DFT results

| Crystal | Space group | System | Functional | Remark | Result | measured |
|---|---|---|---|---|---|---|
| Ba2Mn2As2O | C2/m | substitutional Cl impurity at the O site (ClO), 1-in-4 replacement | DFT-HSE06 | - | computed maximum bandgap in the neighbourhood of the Fermi energy 1.550 eV; computed energy separation between the highest filled and lowest empty states 0.000 eV | - |
| (001)-oriented Zr3NbBi surface | C2/m | 11.0 Å thick layer | DFT-PBEsol | - | N(E) within ~0.2 eV of E_F 1.300 states/eV per atom | - |
| (001)-oriented Nb2Sn surface | I4/mmm | 4.5 Å thick layer | MVS | - | E_vac − E_F 3.3 eV | - |
| vacancy-ordered double perovskite Rb2PdBr6 | Fm-3m | - | CHGNet 0.3.0+D3(BJ) (machine-learned potential) | - | volume per atom 30 Å^3/atom | volume = 27.94 Å³/atom (diffraction) |
| Au5Al2 | P-1 | substitutional Zn impurity at the Al site (ZnAl), 1-in-8 replacement | DFT-r2SCAN | - | N(E) within ~0.4 eV of E_F 0.274 states/eV per atom | - |
| (0001)-oriented CrRh3 surface | P6_3/mmc | 4.2 Å thick layer | mBEEF | doubtful | N(E) within ~0.2 eV of E_F 1.205 states/eV per atom; spin polarization near E_F 40.42 %; largest local spin magnetic moment μ_spin 3.430 Bohr magnetons | - |
| (100)-oriented Mg2Zn2Al surface | P4/mbm | 16.5 Å thick layer | N12 | - | E_vac − E_F 3.5 eV | - |
| Ta3Nb2N5 | P-6m2 | neutral N self-interstitial (N_i), periodic cell with 40 atoms | DFT-r2SCAN | - | largest displacement magnitude among host-lattice atoms 0.652 angstrom | - |